Within vdW-DF-cx, NiWSi (space group Amm2) is found to have a density of states within about 0.4 eV of the Fermi level of 0.592 states/eV per atom.

As measured, Sn2ZnNa6 (C2/m) has a volume of 28.26 Å³/atom (293 K, diffraction). Sn2ZnNa6 (space group C2/m) was studied in PET-OMAD-S (machine-learned potential), where its volume equals 27.8 Å³/atom.

Within r²SCAN, AlRh3 (space group P63/mmc) is found to have a lattice constant a of 5.405 Å and a lattice constant c of 4.332 Å.

Neutral v_O (site 2 of 3) in Ruddlesden–Popper Zr2Ba3O7 (24-atom supercell, referenced to the pure elements) was studied in MACE-MPA-0 (machine-learned potential), where its defect formation energy equals 5.95 eV.

Within r²SCAN, Cs substituting for Rb in RbAu4In2 (space group I4/mcm) (1 in 4) is found to have a substitution energy of 0.21 eV.

an Al2B3As5(11-20) slab (space group R3m) (3.6 Å thin film) was studied in PBE+D3(BJ), where its calculated smallest direct gap equals 1.513 eV.

Within WC, an ordered Sn0.25Si0.25Ge0.5(11-20) slab (space group R3m) (slab thickness 4.1 Å, H-passivated) is found to have an electron affinity of 2.96 eV.

Within GGA-PBE, a (010)-cut slab of Cu2Ni (approximately 7 Å thick, with Ag on the outermost Cu sites) is found to have a calculated band gap of 0.00 eV.